{"compound": "tetragonal CsSrSb", "space_group": "P4/nmm", "method": "r2SCAN+rVV10", "bulk modulus B0 [GPa]": 17}
{"compound": "monoclinic Ni₇Pt₅", "space_group": "P2", "method": "DFT-r2SCAN", "bulk modulus B0 [GPa]": 218}
{"compound": "orthorhombic V₂O₅", "space_group": "Imm2", "method": "r2SCAN+U", "bulk modulus B0 [GPa]": 57, "experimental value": "V2O5 (Pmmn): bulk modulus = 50 GPa"}
{"compound": "HPO3", "space_group": "P21", "method": "r2SCAN+U+rVV10", "bulk modulus B0 [GPa]": 24}
{"compound": "monoclinic Ta₃Ru₈Sn₅", "space_group": "C2/m", "method": "DFT-r2SCAN", "bulk modulus B0 [GPa]": 187}
{"compound": "orthorhombic SiC", "space_group": "Pnnm", "method": "DFT-r2SCAN", "bulk modulus B0 [GPa]": 222, "experimental value": "SiC (zinc-blende (B3, 3C), F-43m): bulk modulus = 228 GPa (powder, 300 K, in situ synchrotron XRD)"}
{"compound": "hexagonal Ca₃Pd₁₅Bi₂", "space_group": "P6̄m2", "method": "DFT-r2SCAN", "bulk modulus B0 [GPa]": 123}
{"compound": "orthorhombic Ru₅ZnAl₇", "space_group": "Cmmm", "method": "DFT-r2SCAN", "bulk modulus B0 [GPa]": 186}
{"compound": "TiSnF8", "space_group": "P21", "method": "r2SCAN+U+rVV10", "bulk modulus B0 [GPa]": 18}
{"compound": "GaSiTe", "space_group": "P-3m1", "method": "r2SCAN+D4", "bulk modulus B0 [GPa]": 33}
{"compound": "tetragonal Sc₂SnTe", "space_group": "P4/nmm", "method": "DFT-r2SCAN", "bulk modulus B0 [GPa]": 62}
{"compound": "triclinic FeW₄(N₂)₂(N₃)₂₂Br", "space_group": "P1", "method": "r2SCAN+rVV10", "bulk modulus B0 [GPa]": 12}
{"compound": "orthorhombic Ca₃AlGe₂", "space_group": "Pnma", "method": "DFT-r2SCAN", "bulk modulus B0 [GPa]": 42}
{"compound": "hexagonal InTe", "space_group": "P6̄m2", "method": "r2SCAN+rVV10", "bulk modulus B0 [GPa]": 23, "experimental value": "InTe (I4/mcm): bulk modulus = 28.7 GPa (high-pressure diffraction)"}
{"compound": "rhombohedral Pd₂Pt₃Hg₂Bi₄", "space_group": "R3̄m", "method": "DFT-r2SCAN", "bulk modulus B0 [GPa]": 100}
{"compound": "rhombohedral Ce₂Y₂UO₁₀", "space_group": "R3̄m", "method": "DFT-r2SCAN", "bulk modulus B0 [GPa]": 183}
{"compound": "monoclinic YB₃O₆", "space_group": "P2₁/c", "method": "r2SCAN+rVV10", "bulk modulus B0 [GPa]": 136}
{"compound": "orthorhombic Sc₂Hf₃ZrC₃N₃", "space_group": "Pmma", "method": "DFT-r2SCAN", "bulk modulus B0 [GPa]": 238}
{"compound": "triclinic EuMgHg₁₀Se₄S₈", "space_group": "P1", "method": "r2SCAN+rVV10", "bulk modulus B0 [GPa]": 35}
{"compound": "tetragonal Zr₄PdCuGe₄P₂S₂", "space_group": "P4̄m2", "method": "DFT-r2SCAN", "bulk modulus B0 [GPa]": 137}
{"compound": "tetragonal Mg₅PdCd₄Si₁₀P₂₀", "space_group": "I4̄", "method": "DFT-r2SCAN", "bulk modulus B0 [GPa]": 83}
{"compound": "hexagonal Ti₂Os₃Si", "space_group": "P6₃/mmc", "method": "DFT-r2SCAN", "bulk modulus B0 [GPa]": 259}
{"compound": "monoclinic Bi₃Ta₄SbO₁₆", "space_group": "P2/c", "method": "DFT-r2SCAN", "bulk modulus B0 [GPa]": 105}
{"compound": "cubic HfFe", "space_group": "Fd3̄m", "method": "DFT-r2SCAN", "bulk modulus B0 [GPa]": 133}